First-principles data

* Hf2S3Te in P3m1: rev-vdW-DF2 DOS within ~0.2 eV of E<sub>F</sub> 0.431 states/eV per atom
* KO3Cl phase II in R3m: DFT (r2SCAN) calculated lowest direct band-gap energy E<sub>dir</sub> 5.586 eV; vs measured: KO3Cl (P21/m): band gap 8.0 eV (reflection and photoemission yield spectra)
* CaF2-type CoSi<sub>2</sub>: DFT (r2SCAN) (remark: without LO-TO splitting) maximum zone-center phonon frequency (no LO-TO splitting) 348 cm-1
* WNb3S7Se in P3m1: DFT-PBE (remark: doubtful) DOS within ~0.4 eV of E<sub>F</sub> 0.525 states/eV per atom
* Ba<sub>2</sub>H<sub>3</sub>NO<sub>6</sub> in P-62m, -1% [0001] uniaxial strain: DFT-PBEsol lattice parameter a 6.909 angstrom, lattice constant c 3.720 angstrom, calculated density 4.187 g cm⁻³, average nearest-neighbor distance ⟨d<sub>NN</sub>⟩ 1.369 angstrom, d<sub>min</sub>(Ba–first shell) 2.750 angstrom, longest Ba–neighbour distance in the first coordination sphere 3.037 angstrom; vs measured: unstrained Ba2H3NO6 (P-62m): a = 6.907, c = 3.803 Å (150 K, diffraction)
* strontium calcium cobalt arsenide SrCaCo<sub>4</sub>As<sub>4</sub> in C2/m: DFT-PBEsol mean Co-site bond distance (CN = 4) 2.304 angstrom
* magnesium cadmium oxide Mg<sub>3</sub>CdO<sub>4</sub> in Pm-3m, under biaxial strain of -0.5% in the (111) plane: MACE-MPA-0+D3(BJ) (machine-learned potential) E<sub>strained</sub> − E<sub>unstrained</sub> 0.513 meV per atom, mean in-plane stress σ<sub>∥</sub> (positive = tensile) -1.578 GPa
* InGaP2 in P3m1, +5.4% shear strain between [1-100] and [11-20]: DFT (r2SCAN) E<sub>strained</sub> − E<sub>unstrained</sub> 8.806 meV per atom, σ<sub>shear</sub> 2.259 GPa
* Tl<sub>2</sub>CoGe<sub>2</sub>O<sub>6</sub> in C222<sub>1</sub>: DFT (r2SCAN) calculated gap between occupied and unoccupied bands at the sampled k-points (may overestimate the band gap, reported as 0 below 0.1 eV) 1.75 eV
* PbPS<sub>3</sub>, isolated sheet, isotropic in-plane strain of +1%: DFT-PBE E<sub>strained</sub> − E<sub>unstrained</sub> 0.837 meV per atom, average in-plane stress σ<sub>2D</sub> (+ tensile, − compressive) 0.413 N/m
* cubic double perovskite Ba<sub>2</sub>CaOsO<sub>6</sub>, under biaxial strain of +1.5% in the (111) plane: PET-OMat-S (machine-learned potential) E<sub>strained</sub> − E<sub>unstrained</sub> 3.746 meV per atom, mean in-plane stress σ<sub>∥</sub> (positive = tensile) 2.597 GPa
* intermetallic AuCuSn<sub>2</sub> in P-3m1, +2.4% [0001] uniaxial strain: PET-OMat-S (machine-learned potential) E<sub>strained</sub> − E<sub>unstrained</sub> 3.165 meV per atom, uniaxial stress σ (positive in tension) 1.773 GPa